Computed values

Crystal  Space group  Case  lab value  Method  Remark  Volume [Å3/atom]
FeCo₆Pt₇  C2/m  +2% isotropic strain within the (001) plane  -  EAM (force field)  -  13.1
Ca3SrTa2O9  P-3m1  -  -  r2SCAN meta-GGA  -  15.0
Nb₆NiPt  Pm-3  -  -  r2SCAN+rVV10  -  16.7
rock-salt hafnium(III) nitride  Fm-3m  -  volume 11.53 Å³/atom (diffraction)  revTPSS  -  11.5
uranous-uranic oxide (U₃O₈)  P-31m  -  volume 15.12 Å³/atom (diffraction)  r2SCAN meta-GGA  -  13.6
Ti₂MnIn  P4/mmm  at 2 GPa  -  MACE-MPA-0 (machine-learned potential)  doubtful: it relaxed to a cell whose proportions differ from the given one's by over 8%  15.8
LuSiO  R-3m  -  -  WC  -  16.0
L10 CoNi  P4/mmm  initial space group P4/mmm  -  PET-OMat-S (machine-learned potential)  -  10.8
BaNbS₃  Pm-3m  -  -  r2SCAN+SOC  -  23.2
LaCuAl₄Ge₂  R-3m  -  -  PET-OMat-S (machine-learned potential)  -  20.1
Sn₇S₂Se₂Te₃  C2/m  -  -  r2SCAN meta-GGA  -  28.7
CaAlBr₆  Fm-3m  -  -  MACE-MPA-0 (machine-learned potential)  -  40.4
AuSbSn  R-3m  -  -  PET-OMat-S (machine-learned potential)  -  27.4
CuMnO₂  P-1  [100] axis strained uniaxially by -2%  unstrained CuMnO2 (C2/m): volume 11.38 Å³/atom (diffraction)  r2SCAN meta-GGA  -  11.4
C₆HF₅O  Cc  [100] axis strained uniaxially by -2%  unstrained C6HF5O (Cc): volume 12.02 Å³/atom (292 K, diffraction)  DFT-LDA  -  10.1
dimanganese boride (Mn₂B)  I4/mcm  at 4 GPa  Mn2B (I4/mcm) at ambient pressure: volume 9.29 Å³/atom (diffraction)  PET-OMAD-S (machine-learned potential)  -  8.4